First-principles data

When KAgCaF$_6$ (R$\bar{3}$) is calculated with r2SCAN meta-GGA, the net magnetic moment is 0.0 μB per atom. When BiMnF$_8$ (Imm2) is calculated with r2SCAN+U+rVV10, the density is 5.13 g/cm³ and the energy above competing phases is 94 meV/atom. We ran r2SCAN+rVV10 on B$_2$O$_3$ (P6$_3$/m) and found that its bulk modulus is 37 GPa. Experimentally, B2O3 (Cmc21) has a bulk modulus of 169 GPa (powder, synchrotron X-ray diffraction in a diamond anvil cell). We ran r2SCAN+U on LiCoPO4 (Pc) and found that its largest atomic moment is 2.53 μB, its magnetisation is 0.00 T and its lead of parallel spins over the best other order is -2 meV per magnetic atom. When LiCoPO4 (olivine, Pnma) is measured, the ordered moment is 3.35 μB (for Co). When LiCoPO4 (olivine, orthorhombic, Pnma) is measured, the saturation moment per atom is 0.5143 μB (along b, pulsed-field magnetization).